{"compound": "Mo3WSe8", "space_group": "Imm2", "method": "LDA", "calculated smallest direct gap [eV]": 1.299}
{"compound": "alpha-GeSe", "space_group": "Pnma", "system": "ε_[001] = +0.75%, uniaxial", "method": "HSE06", "calculated smallest direct gap [eV]": 1.423, "measured": "unstrained GeSe (Pnma): smallest direct gap 1.15 eV (single crystal, room-temperature absorption)"}
{"compound": "AlGa2NP2", "space_group": "Imm2", "system": "under an applied pressure of 20 GPa", "method": "GW (G0W0 from PBE)", "calculated smallest direct gap [eV]": 1.368}
{"compound": "cubic diamond (C)", "system": "+1.8% shear, axes [110] and [001]", "method": "PBE", "calculated smallest direct gap [eV]": 5.338, "measured": "unstrained C (diamond, Fd-3m): smallest direct gap 7.12 eV (natural diamond, onset of direct absorption, optical absorption)"}
{"compound": "ordered Sn0.5Si0.5O2", "space_group": "P63", "method": "HSE06", "calculated smallest direct gap [eV]": 4.851}
{"compound": "AlGaIn2N4", "space_group": "Pm", "system": "ε_[010] = +1%, uniaxial", "method": "HSE06@PBE", "calculated smallest direct gap [eV]": 1.701}
{"compound": "N2SiZn", "space_group": "R-3m", "system": "(0001) in-plane biaxial strain of -2%", "method": "PBEsol", "calculated smallest direct gap [eV]": 3.295}
{"compound": "BiClTe", "space_group": "P63mc", "system": "(0001) in-plane biaxial strain of +1.6%, no out-of-plane cell relaxation", "method": "LDA", "calculated smallest direct gap [eV]": 1.036, "measured": "BiClTe (P63mc): band gap 0.77 eV (an absorption edge that doping may raise slightly, at 5 K, by infrared transmission, on thin flakes)"}